At the r2SCAN level, Pa₂W₂O₁₁ in No. 35 shows a calculated electronic band gap of 3.0 eV.
At the r2SCAN level, Pb₂ZnF₆ in No. 14 shows a calculated electronic band gap of 4.8 eV.
At the r2SCAN+U level, NiFeF₆ in No. 15 shows a calculated electronic band gap of 1.1 eV.
At the an optimally tuned hybrid with spin-orbit coupling level, BIBO (bismuth triborate) shows a calculated electronic band gap of 6.4 eV. In the lab, BiB3O6 (C2) shows a band gap of 4.55 eV (single crystal).